DFT results

Compound	Space group	Case	measured	Functional	Remark	Result
Ti3WCN	Imm2	-	-	HISS	-	computed band gap 0.0 eV
BiAuOTe	P4/nmm, #129	-	-	DFT-r2SCAN	-	density 10.83 g/cm³; mean distance to the nearest neighbour 2.629 Å; lattice constant a 4.054 Å; lattice constant c 10.25 Å; mean distance from the Au site to its 8 nearest neighbours 2.893 Å
3C-silicon carbide	F-43m, #216	shear strain of +0.75% between the [110] and [001] directions	unstrained SiC (3C, F-43m): static permittivity = 10	DFT-PBEsol	-	static dielectric constant 10
wurtzite-derived beryllium silicon nitride	-	-	volume = 8.36 Å³/atom (diffraction)	HISS	-	volume 8 Å³/atom
Al2RhPt3Y2	P3m1, #156	-	-	DFT-r2SCAN	-	density of states within about 0.2 eV of the Fermi level 0.463 states/eV per atom
Li2KF3	Immm, #71	-0.8% equibiaxial strain in (010)	-	DFT-r2SCAN	without LO-TO splitting	highest zone-center phonon 506 cm-1
BiZn4Ba2P3	C222, #21	-	-	DFT-HSE06	-	formation energy -0.4 eV/atom
MnCd3Se4	R3m, #160	-	-	r²SCAN+rVV10	not the ground state	electron effective mass 0.09 m_e
TiHfSi	P4/nmm, #129	under uniaxial strain of +2.4% in the [110] direction	-	HISS	-	lowest optical phonon at the zone centre (negative if imaginary) 106.6 cm⁻¹
ZnMnIn2F6	Fm-3m, #225	-	-	OFR2	-	largest spin moment on one atom 4.564 μB
Cd2Mg2S3Se	P3m1, #156	-	-	PET-OMat-S (machine-learned potential)	-	lowest optical phonon at the zone centre (negative if imaginary) 33.62 cm⁻¹
RuWVTa	P4mm, #99	under uniaxial strain of -4.5% in the [110] direction	-	DFT-r2SCAN	-	density of states within about 0.2 eV of the Fermi level 0.424 states/eV per atom; mean Fermi velocity 3.650 10⁵ m/s; energy relative to the unstrained cell 26.80 meV/atom; uniaxial stress, positive in tension -12.38 GPa
hcp iridium	P63/mmc, #194	(11-20)-plane biaxial strain: +3.6%, cell clamped out of plane	-	DFT-PBEsol	-	density of states within about 0.2 eV of the Fermi level 1.318 states/eV per atom; mean Fermi velocity 4.915 10⁵ m/s; energy relative to the unstrained cell 92.94 meV/atom; mean in-plane stress, positive in tension 26.53 GPa
Pt5GaP	P4/mmm	-	-	DFT-r2SCAN	-	volume 15 Å³/atom
In3Ru	P42/mnm, #136	+2.4% equibiaxial strain in (110)	-	DFT-r2SCAN	-	volume 23 Å³/atom
Sb4Se4BrCl3	P3m1, #156	under uniaxial strain of -2.4% in the [1-100] direction	-	rVV10	-	computed band gap 0.8 eV
Zn2TiSb	I-4m2, #119	-	-	DFT-PBEsol	-	bulk modulus 104 GPa
TaNb6Au	Pm-3	-	-	DFT-PBEsol	doubtful: the average over energy may be far from the value at the Fermi level itself, and can even change the other way	density of states within about 0.2 eV of the Fermi level 1.328 states/eV per atom
AlAuCsF6	C2, #5	-	-	DFT-HSE06	-	lowest optical phonon at the zone centre (negative if imaginary) -54.34 cm⁻¹
Cd2Ge2AsP3	C2, #5	-	-	PET-MAD-S 1.6 (machine-learned potential)	-	volume 23 Å³/atom
ZnYP	P-6m2, #187	constrained to the YCuP lattice	-	HISS	-	density of states within about 0.2 eV of the Fermi level 0.102 states/eV per atom
InZn2	R-3m	-	-	r²SCAN+SOC	-	formation energy 0.2 eV/atom
CsCl-type GaCo	-	shear strain of +4.5% between the [001] and [110] directions	-	SevenNet-l3i5 (machine-learned potential)	without LO-TO splitting	highest zone-center phonon 273 cm-1
IrTi3Nb2	R-3m, #166	-	-	SevenNet-0 (machine-learned potential)	-	elastic constant C44 39.95 GPa; Poisson's ratio (Hill average) 0.402; longitudinal speed of sound in a polycrystal 4.912 km/s; transverse speed of sound in a polycrystal 1.988 km/s; elastic Debye temperature 258.6 K